DFT results

Within PBE+D3(BJ), In (I4/mmm) is found to have a volume of 27 Å³/atom. As measured, it has a volume of 25.49 Å³/atom (diffraction). AsGa2P (P3m1) was studied in MACE-MPA-0 (machine-learned potential), where its volume equals 22 Å³/atom. TaVSe5 (I4mm) (at 4 GPa) was studied in PET-MAD-S 1.6 (machine-learned potential), where its volume equals 33 Å³/atom. In3Sn2 (Fmmm) (+2.4% biaxial strain in the (001) plane) was studied in GGA-PBEsol, where its volume equals 26 Å³/atom. Within GGA-PBE, tetragonal SrC2 (I4/mmm) (+1% uniaxial strain along [001]) is found to have a volume of 19 Å³/atom. Experimentally, unstrained SrC2 (I4/mmm) has a volume of 19.09 Å³/atom (diffraction). B2 NiAl (Pm-3m) was studied in rSCAN, where its volume equals 12 Å³/atom. In the lab, NiAl (Pm-3m) shows a volume of 11.96 Å³/atom (diffraction). Ge3NbSi3W2 (I4mm) (+2% biaxial strain in the (100) plane) was studied in GGA-PBEsol, where its volume equals 15 Å³/atom. HfSi4Ta (P2/c) was studied in GGA-PBE, where its volume equals 15 Å³/atom. B2 HfRu was studied in GGA-PBEsol, where its volume equals 16 Å³/atom. In the lab, it shows a volume of 16.77 Å³/atom (diffraction). Within PBE+U, Cr2Ge2O8Sr (P-3) is found to have a volume of 16 Å³/atom. AlC3RuTi5 (R3m) (+3% uniaxial strain along [0001]) was studied in GGA-PBE, where its volume equals 13 Å³/atom. Within MACE-MPA-0 (machine-learned potential), Ag3Ni3Sn2 (Amm2) is found to have a volume of 16 Å³/atom. NbCrP8 (C2) was studied in GGA-PBEsol, where its volume equals 16 Å³/atom. Within GGA-PBEsol, Al3C5Zr3 (P63/mmc) (at 4.5 GPa) is found to have a volume of 12 Å³/atom. Hg2SSe (R-3m) was studied in PET-OMAD-S (machine-learned potential), where its volume equals 21 Å³/atom. BGa6Si2 (P-62m) was studied in PET-OMat-S (machine-learned potential), where its volume equals 17 Å³/atom. Within GGA-PBE, AlGa3In4N8 (P-4) is found to have a volume of 14 Å³/atom. MoSi6TiV (P2) was studied in r²SCAN, where its volume equals 13 Å³/atom. Within r²SCAN, HfNb2Si6 (C222) is found to have a volume of 15 Å³/atom. PdPtSi4Ti2 (Pm) (-1.2% biaxial strain in the (100) plane) was studied in MACE-MPA-0 (machine-learned potential) (remark: doubtful: it relaxed to a cell whose proportions differ from the given one's by over 8%), where its volume equals 16 Å³/atom. GeSi7 (R3m) (+1.5% uniaxial strain along [0001]) was studied in PET-OMat-S (machine-learned potential), where its volume equals 21 Å³/atom. Within SevenNet-0 (machine-learned potential), SrPbO3 (Cmcm) is found to have a volume of 15 Å³/atom. Measurements on SrPbO3 (Pnma) find a volume of 14.54 Å³/atom (diffraction). CoNiAl (P3m1) was studied in EAM (force field), where its volume equals 12 Å³/atom. Within SevenNet-l3i5 (machine-learned potential), cubic O3SrZr (Pm-3m) is found to have a volume of 15 Å³/atom. Measurements on O3SrZr (Pnma) find a volume of 13.79 Å³/atom (diffraction).